crystal; space group; theory; volume [Å³ per atom]; expt.
kyawthuite (bismuth antimonate); -; r2SCAN; 13; volume = 12.86 Å³/atom (293 K, diffraction)
As2Ca4O48S11Sn3; #1; r²SCANh; 14; -
MnRh2Zn; #225; r2SCAN; 14; -
TiSi6(BH4)4F24; R3; r²SCAN+rVV10; 13; -
LuCuO3; Pnma; r²SCAN+U+rVV10; 11; -
Bi2N5Zr6; #166; r²SCAN+rVV10; 16; -
Hg3S2Te; #9; HSEsol; 28; -
SnGe4O9; C2; r2SCAN; 13; -